When MgAuAgIn (F-43m) is calculated with PBEsol, the enthalpy of formation is -0.3 eV/atom.

We ran LDA on CsInRuH6 (P312) and found that its enthalpy of formation is -0.3 eV/atom.

When InZnY2 (Amm2) is calculated with PBEsol, the enthalpy of formation is -0.4 eV/atom.

When GaLaSe2 (P21) is calculated with r²SCAN+D3(BJ) (remark: doubtful: it includes the strain energy of another functional's geometry), the enthalpy of formation is -1.6 eV/atom.

In the lab, MgBaC2O6 (R-3c) shows a formation enthalpy of -2351 kJ/mol (298.15 K, temperature dependence of the solubility product). We ran OFR2 on MgBaC2O6 (R-3) and found that its enthalpy of formation is -2.2 eV/atom.

We ran r2SCAN on Hg2SiSeS3 (P1) and found that its enthalpy of formation is -0.4 eV/atom.

We ran PBEsol on Li6PO5I (F-43m) and found that its enthalpy of formation is -2.2 eV/atom.

We ran PET-OMat-S (machine-learned potential) on GaScLi2Te4 (I-4) and found that its enthalpy of formation is -0.8 eV/atom.

We ran PBEsol+SOC on AuTa (P4/mmm) and found that its enthalpy of formation is -0.1 eV/atom.

We ran HSE06 on ordered TaAs1.25P0.75 (P1) and found that its enthalpy of formation is -0.7 eV/atom.

We ran SevenNet-0 (machine-learned potential) on CuV2Ti (F-43m) and found that its enthalpy of formation is 0.0 eV/atom.

When Ir2MoZr3 (Cmmm) is calculated with HSE06, the enthalpy of formation is -0.8 eV/atom.

We ran PBEsol on ordered BaSe0.8Te0.2 (I4/m) and found that its enthalpy of formation is -2.0 eV/atom.

When Cd2Mg4TeSe5 (P1) is calculated with revTPSS (remark: doubtful: it includes the strain energy of another functional's geometry), the enthalpy of formation is -1.0 eV/atom.

When KB3S5 (P1) is calculated with r²SCAN+D3(BJ), the enthalpy of formation is -0.8 eV/atom.

When InZn5V2 (C222) is calculated with PET-OMat-S (machine-learned potential), the enthalpy of formation is 0.2 eV/atom.